DFT results

At the EAM (force field) level, Co₄TaW (F4̄3m) shows a lowest zone-centre optic mode frequency (negative when imaginary) of 63.82 cm^-1.
According to PBEsol, AlCoPd₂ (P3m1) (P = 2.5 GPa) has a N(E) within ~0.2 eV of EF of 0.890 states/eV per atom, an average electron speed at the Fermi level of 2.976 10⁵ m/s, a spin polarisation near the Fermi level of -46.45 % and a largest on-site spin moment of 1.364 μB.
At the HSE06@PBE level, ordered Ge₁.₅Si₁.₅N₄ (C2) (-3% [001] uniaxial strain, lateral dimensions fixed) shows a calculated smallest valence-to-conduction band gap at the same k-point of 4.837 eV.
At the PBEsol level, As₃CuMg₄ (P6̄m2) shows a density of 3.801 g/cm^3, an average nearest-neighbor distance of 2.644 angstrom, an a-axis lattice constant of 4.384 angstrom, a c-axis length of 10.12 angstrom and an average distance from the Mg site to its first coordination shell of 2.903 angstrom.
At the optB88-vdW level, ordered Cd₀.₅Zn₀.₅S₀.₈₇₅Se₀.₁₂₅ (P3m1) shows an effective mass of electrons of 0.12 m_e.
At the PBE level, In₂O₃ (R3m) shows a volume of 13.9 Å^3/atom. Experimentally, In2O3 (R-3c) has a volume of 12.61 Å³/atom (diffraction).
At the PBE level, low quartz (O₂Si) shows a density of 2.476 g/cm^3, an average nearest-neighbor distance of 1.625 angstrom, an a-axis lattice constant of 5.029 angstrom, a c-axis length of 5.518 angstrom and a closest interatomic contact involving silicon of 1.625 angstrom. In experiments on it, the density is 2.65 g/cm³ (β-quartz (low-temperature, trigonal), 298 K) and a = 4.913, c = 5.404 Å (quartz (low, below 573 C)).
At the SCAN level, N₂SiZn (P3m1) ((112̄0) biaxial strain, ε = +3%) shows a calculated electronic band gap of 0.59 eV.
At the GLLB-SC level, spinel CdS₄Y₂ shows an effective mass of electrons of 0.27 m_e.
At the PET-OMAD-S (machine-learned potential) level, O₇TeZr₄ (Pmm2) (uniaxial strain ε = -1.2% along [010]) shows a volume of 14.0 Å^3/atom.
According to GFN1-xTB (tight binding), NiSi₂ (Fm3̄m) has a volume of 15.0 Å^3/atom. Measurements on it find a volume of 13.17 Å³/atom (diffraction).
According to optB88-vdW, Mn3CoPdNi (P4mm) has a net magnetic moment μ of 2.24 μB/atom.